rocksalt magnesium selenide in Fm-3m, calcium substituting for magnesium (Ca_{Mg}), substitution level 1/27 / HSE06 / lattice constant a 5.485 Å / mean distance from the doped site to its 6 nearest neighbours 2.847 Å / change in volume per atom 1.058 %
Cr4Mo2V in C2/m / PBEsol / lattice constant a 7.182 Å / lattice constant b 4.141 Å / lattice constant c 6.405 Å / density 8.476 g/cm³ / mean distance to the nearest neighbour 2.521 Å / mean distance from Mo to its 8 nearest neighbours 2.547 Å
N2STe2Y4 in C2/m / HSE06 / lattice constant a 13.85 Å / lattice constant b 4.009 Å / lattice constant c 10.39 Å / density 5.138 g/cm³ / mean distance to the nearest neighbour 2.431 Å / β of the conventional cell 131.3 °
Al4Ca2CuPd in Amm2 / r2SCAN / lattice constant a 7.179 Å / lattice constant b 4.159 Å / lattice constant c 10.47 Å
AlNV2 in R-3m / r2SCAN / lattice constant a 2.856 Å / lattice constant c 19.95 Å
Hf5BN4 in I4/m / r2SCAN / lattice constant a 7.242 Å / lattice constant c 4.554 Å / density 13.34 g/cm³ / mean distance to the nearest neighbour 2.263 Å / mean distance from Hf to its 6 nearest neighbours 2.286 Å
fluorite-type PtSn2 in Fm-3m, yttrium substituting for platinum (Y_{Pt}), substitution level 1/8 / r2SCAN / lattice constant a 6.577 Å / mean distance from the doped site to its 8 nearest neighbours 3.015 Å / change in volume per atom 4.516 %
In8RhSc2 in P4/mmm / r2SCAN / lattice constant a 4.538 Å / lattice constant c 11.81 Å
VCo2Si3 in R3m, Fe substituting for Co (next to 5 Si and 3 V), 1 in 8 / r2SCAN / lattice constant a 3.737 Å / lattice constant c 19.16 Å / mean distance from the doped site to its 8 nearest neighbours 2.305 Å / change in volume per atom 0.187 %
HfAuAl in F-43m, Ga substituting for Al, 1 in 16 / r2SCAN / lattice constant a 6.248 Å / mean distance from the doped site to its 4 nearest neighbours 2.736 Å / change in volume per atom -0.076 %
Ga2InTi5 in I4/mcm / r2SCAN / lattice constant a 6.915 Å / lattice constant c 11.53 Å
Mn5Si3-type pentaniobium trisilicide, hafnium substituting for niobium (Hf_{Nb}) (8-fold site), dopant: Hf, 10% / r2SCAN / lattice constant a 7.579 Å / lattice constant c 5.284 Å / mean distance from the doped site to its 8 nearest neighbours 2.691 Å / change in volume per atom 1.218 %
digallium pentatelluride (Ga2Te5) in I4/m / r2SCAN / lattice constant a 8.141 Å / lattice constant c 6.916 Å [observed: a = 7.913, c = 6.848 Å (X-ray diffraction)]
La4PdZn in P4/mcc, gold substituting for palladium (Au_{Pd}), substitution level 1/4 / PBEsol / lattice constant a 7.451 Å / lattice constant c 5.967 Å / mean distance from the doped site to its 10 nearest neighbours 3.129 Å / change in volume per atom 0.265 %
Fe6CoNi3 in P4mm / r2SCAN / lattice constant a 2.502 Å / lattice constant c 18.18 Å
CrO5P in Cc, molybdenum substituting for chromium (Mo_{Cr}), substitution level 1/4 / HSE06 / lattice constant a 7.202 Å / lattice constant b 7.084 Å / lattice constant c 7.275 Å / mean distance from the doped site to its nearest neighbour 1.654 Å / change in volume per atom -1.014 %
scheelite-type hafnium germanate, hydrogen substituting for oxygen (H_{O}), substitution level 1/16 / HSE06 / lattice constant a 4.881 Å / lattice constant c 10.44 Å / mean distance from the doped site to its nearest neighbour 1.983 Å / change in volume per atom 0.496 %
Ti5B6 in Cmmm, W substituting for Ti (site 3 of 3), 1 in 20 / r2SCAN / lattice constant a 3.036 Å / lattice constant b 22.18 Å / lattice constant c 3.255 Å / mean distance from the doped site to its 7 nearest neighbours 2.363 Å / change in volume per atom -0.444 %
Cd4MgS3Te2 in Cm / HSE06 / lattice constant a 14.37 Å / lattice constant b 4.335 Å / lattice constant c 10.61 Å / density 4.777 g/cm³ / mean distance to the nearest neighbour 2.576 Å / β of the conventional cell 119.8 °
ZnHfN2 in P3m1, C substituting for N (6-fold site), 1 in 18 / r2SCAN / lattice constant a 3.253 Å / lattice constant c 5.279 Å / mean distance from the doped site to its 6 nearest neighbours 2.206 Å / change in volume per atom 0.377 %
Hf3Ti4C7 in R-3m, Ta substituting for Hf (site 2 of 2), 16.7% Ta / r2SCAN / lattice constant a 3.157 Å / lattice constant c 53.84 Å / mean distance from the doped site to its 6 nearest neighbours 2.223 Å / change in volume per atom -0.941 %
Cd2HgS3 in P63mc, antimony substituting for cadmium (Sb_{Cd}) (site 2 of 2), substitution level 1/12 / r2SCAN / lattice constant a 4.202 Å / lattice constant c 20.48 Å / mean distance from the doped site to its 4 nearest neighbours 2.700 Å / change in volume per atom 1.857 %
BaCu2P4 in Fddd / r2SCAN / lattice constant a 5.437 Å / lattice constant b 10.21 Å / lattice constant c 18.94 Å / density 4.909 g/cm³ / mean distance to the nearest neighbour 2.366 Å / shortest distance between two atoms 2.183 Å
Ce2PbPd2 in P4/mbm / r2SCAN / lattice constant a 7.904 Å / lattice constant c 3.741 Å / density 9.953 g/cm³ / mean distance to the nearest neighbour 2.907 Å / shortest distance between two atoms 2.807 Å [observed: a = 7.911, c = 3.867 Å (diffraction)]
germanium(II) sulfide (GeS) in Amm2 / r2SCAN+rVV10 / lattice constant a 3.582 Å / lattice constant b 8.841 Å / lattice constant c 8.109 Å
BaCu2Ga5 in C2/m / PBEsol / lattice constant a 10.80 Å / lattice constant b 7.089 Å / lattice constant c 4.130 Å / density 6.971 g/cm³ / mean distance to the nearest neighbour 2.537 Å / mean distance from Cu to its 7 nearest neighbours 2.525 Å
Co3Ga2Ge in Cmmm / PBEsol / lattice constant a 4.030 Å / lattice constant b 12.11 Å / lattice constant c 2.849 Å
Al3PdRh2Zr3 in P-62m / r2SCAN / lattice constant a 7.141 Å / lattice constant c 3.531 Å / density 7.100 g/cm³ / mean distance to the nearest neighbour 2.660 Å / shortest distance between two atoms 2.547 Å
Ba2LaO6Ta in R-3, chromium substituting for tantalum (Cr_{Ta}), substitution level 1/4 / r2SCAN / lattice constant a 6.101 Å / lattice constant c 14.78 Å / mean distance from the doped site to its 6 nearest neighbours 1.896 Å / change in volume per atom -1.975 %
Mo3Te4 in R-3, iodine substituting for tellurium (I_{Te}) (3-fold site), substitution level 1/16 / r2SCAN / lattice constant a 10.46 Å / lattice constant c 11.78 Å / mean distance from the doped site to its 3 nearest neighbours 2.794 Å / change in volume per atom 0.228 %
C3Hf2V in I4/mmm, boron substituting for carbon (B_{C}) (next to 2 Hf and 4 V), substitution level 1/15 / r2SCAN / lattice constant a 3.206 Å / lattice constant c 13.43 Å / mean distance from the doped site to its 6 nearest neighbours 2.305 Å / change in volume per atom 0.918 %
NiAs-type scandium monotelluride / r2SCAN / lattice constant a 4.165 Å / lattice constant c 6.870 Å [observed: a = 4.12, c = 6.748 Å (NiAs type)]